Calculated properties

K2Ba2Ta3O10 (I4/mmm) | DFT-r2SCAN | formation energy from the elements: -3.01 eV/atom
orthorhombic CuYb (Pnma, no. 62), (210)-oriented surface | DFT-r2SCAN | r²SCAN barrier height ΔE‡ for dissociating adsorbed NH3: 0.93 eV | DFT-r2SCAN reaction barrier for NH3 dissociation starting from the free molecule and clean surface: 0.07 eV | energy of dissociatively adsorbed NH3 with adjacent fragments, using the r²SCAN functional: -1.43 eV | r²SCAN transition state energy for dissociative chemisorption of NH3: 0.07 eV | r2SCAN molecular adsorption energy of NH3: -0.87 eV
cubic CeN (Fm-3m, no. 225) | r2SCAN+rVV10 | formation energy from the elements: -1.75 eV/atom; vs experiment: formation enthalpy = -78 kcal/mol (298 K)
hexagonal ordered Hg0.75Zn0.25 (P63/m, no. 176) | DFT-r2SCAN | atomic volume: 22.9 A^3/atom
trigonal YCs3As2O6 (P-3m1, no. 164) | DFT-r2SCAN | atomic volume: 20.7 A^3/atom
orthorhombic Zn3AcP3 (Pnma, no. 62) | r2SCAN+rVV10 | ρ_calc: 6.08 g/cc | signed distance to the hull of all other phases (positive above): -67 meV per atom | energy of cohesion: 3.54 eV/atom
orthorhombic CoPrSi2 (Cmcm, no. 63) | DFT-r2SCAN | atomic volume: 17.4 A^3/atom
L10 AuCu (P4/mmm, no. 123), treated as non-magnetic | DFT-r2SCAN | atomic volume: 14.5 A^3/atom; vs experiment: AuCu (P4/mmm): volume = 14.39 Å³/atom (diffraction)